Computed values

H₆Mg₂Sr (P4/mmm), at a pressure of 8 GPa | MACE-MPA-0 (machine-learned potential) (remark: without LO-TO splitting) | highest Γ-point phonon frequency: 2092 cm⁻¹
K₂Po (I4/mmm) | r²SCAN+D3(BJ)-ATM | cell volume per atom: 47.6 Å3/atom
Au₂GaHf (P4/mmm) | SevenNet-l3i5 (machine-learned potential) (remark: doubtful: it relaxed to a cell whose proportions differ from the given one's by over 8%) | lowest Γ-point phonon frequency excluding acoustic modes (imaginary reported as negative): 47.95 cm⁻¹
S (Cmcm), at 4 GPa | HSE06+D3 | computed minimum direct band gap: 1.588 eV
PtS₂Se₂Sn (C2/m) | optB88-vdW (remark: doubtful) | electron band mass: 0.47 m_e
Ba₂SSe₇Sr₂Ti₂ (P1) | hybrid DFT (HSE06) | largest normal-mode wavenumber at the simulation cell's Brillouin-zone center: 446.6 cm⁻¹ | mixing energy relative to BaSrTiS₄ and BaSrTiSe₄ in the P21/m structure: -1.637 meV per atom
PdB (Cmcm) | DFT (PBEsol) | bulk elastic modulus: 241 GPa
S₅SeSn₂W (P3m1) | rVV10 | DOS near EF (about ±0.2 eV): 0.246 states/eV per atom | G_Hill: 23.26 GPa | modulus of elasticity (Hill average): 58.64 GPa | second-order elastic constant C11: 128.2 GPa | second-order elastic constant C12: 35.49 GPa | second-order elastic constant C13: 15.94 GPa
AuLaSe₂ (Pnnm) | PET-OMat-S (machine-learned potential) | lowest Γ-point phonon frequency excluding acoustic modes (imaginary reported as negative): 18.39 cm⁻¹
rutile O₂V (P4₂/mnm), under biaxial strain of +1.5% in the (110) plane | HSEsol | DOS near EF (about ±0.2 eV): 0.018 states/eV per atom | largest atomic spin magnetic moment: 0.896 Bohr magnetons | ΔE vs. the undeformed cell: 9.337 meV per atom | direction-averaged in-plane stress σip (positive for tension): 10.13 GPa
stannite Cu₂S₄SnZn | DFT (r2SCAN) (remark: without LO-TO splitting) | highest Γ-point phonon frequency: 349 cm⁻¹; vs measured: Cu2S4SnZn (I-4): highest zone-centre phonon 352 cm⁻¹ (single crystal, polarised Raman scattering)
As₂Ga₃InSb₂ (Pm) | DFT (r2SCAN) | enthalpy of formation: -0.29 eV atom⁻¹
Pd₂Ta (Immm), ε_[001] = -0.75%, uniaxial | DFT (r2SCAN) | a-axis lattice constant: 2.874 Å | lattice parameter b: 3.859 Å | c-axis lattice parameter: 8.380 Å | density: 14.07 g cm⁻³ | nearest-neighbor distance averaged over all atoms: 2.775 Å | minimum first-shell coordination distance d_min of Ta: 2.777 Å; vs measured: Pd2Ta (Immm): a = 2.896, b = 3.79, c = 8.397 Å (diffraction, on the paper's own axes)
ScCoNi2B2 (Cccm) | DFT (LDA) (remark: doubtful: it includes the strain energy of another functional's geometry) | enthalpy of formation: -0.63 eV atom⁻¹
Cu3Ga2Al (P4/mmm) | DFT (LDA) | cell volume per atom: 12.8 Å3/atom
AsGaO₃ (R3m) | rSCAN (remark: doubtful: it includes the strain energy of another functional's geometry) | enthalpy of formation: -1.58 eV atom⁻¹